{"formula": "barium iridate", "sg": "Pm-3m, no. 221", "xc": "optB88-vdW", "total magnetic moment per atom [μB/atom]": 0.0, "experimental value": "BaIrO3 (9-layer polytype, C2/m): saturation moment per atom = 0.006 μB (5 K, magnetisation)"}
{"formula": "Tl2Ba2CaCu2O8", "sg": "I4/mmm", "xc": "DFT-LDA", "total magnetic moment per atom [μB/atom]": 0.0}
{"formula": "EuMg2Sb2", "sg": "P-3m1", "xc": "r2SCAN+rVV10", "remark": "in its own antiferromagnetic order", "total magnetic moment per atom [μB/atom]": 0.0, "experimental value": "saturation moment per atom = 1.4 μB (trigonal CaAl2Si2-type, single crystal, in a saturating field, 1.8 K, isothermal magnetization up to 5.5 T)"}
{"formula": "MnNi", "sg": "P4/mmm, no. 123", "xc": "r2SCAN+D4", "total magnetic moment per atom [μB/atom]": 2.4}
{"formula": "MnPS3", "sg": "C2/m", "xc": "r2SCAN meta-GGA", "remark": "in its own antiferromagnetic order", "total magnetic moment per atom [μB/atom]": 0.0}
{"formula": "K2EuSiSe5", "sg": "P21/c", "xc": "DFT-LDA", "remark": "in its own antiferromagnetic order", "total magnetic moment per atom [μB/atom]": 0.0}
{"formula": "FeSiO3", "sg": "Pbca", "xc": "r2SCAN+U", "remark": "in its own antiferromagnetic order", "total magnetic moment per atom [μB/atom]": 0.0}
{"formula": "Cr5B3", "sg": "I4/mcm, no. 140", "xc": "PBE0", "total magnetic moment per atom [μB/atom]": 0.2}
{"formula": "BaSm2CuO5", "sg": "Pnma", "xc": "r2SCAN+D3", "remark": "in its own antiferromagnetic order; 4f moments left out", "total magnetic moment per atom [μB/atom]": 0.0}
{"formula": "manganese tetraboride", "sg": "P2_1/c, no. 14", "xc": "vdW-DF2", "total magnetic moment per atom [μB/atom]": 0.0}
{"formula": "chromium(II) orthosilicate", "sg": "Fddd, no. 70", "xc": "optB88-vdW", "remark": "in its own antiferromagnetic order", "total magnetic moment per atom [μB/atom]": 0.0}
{"formula": "monoclinic sodium nickel oxide", "xc": "revPBE", "remark": "in its own antiferromagnetic order", "total magnetic moment per atom [μB/atom]": 0.0}